First-principles data

RuMo4Ni (P3m1) by PBEsol → calculated density 10.44 g/cm^3, mean nearest-neighbour distance 2.667 Å, a-axis lattice constant 2.708 Å, unit cell dimension c 13.61 Å, average distance from the Ru site to its 12 nearest neighbors 2.711 Å
NaCaTlGe (F-43m) by r²SCAN → calculated density 5.645 g/cm^3, mean nearest-neighbour distance 3.191 Å, a-axis lattice constant 7.369 Å, average distance from the Ge site to its 8 nearest neighbors 3.191 Å
ScCu2Zn (P4/mmm, #123), 67% unlike-species pairs, P4/mmm ordering by r²SCAN → calculated density 6.535 g/cm^3, mean nearest-neighbour distance 2.733 Å
rhombohedral Lu6MoO12 by HSE06 → calculated density 9.049 g/cm^3, mean nearest-neighbour distance 2.065 Å, a-axis lattice constant 9.631 Å, unit cell dimension c 9.168 Å, average distance from the Lu site to its 7 nearest neighbors 2.315 Å [measured: a = 9.594, c = 9.127 Å (powder X-ray diffraction)]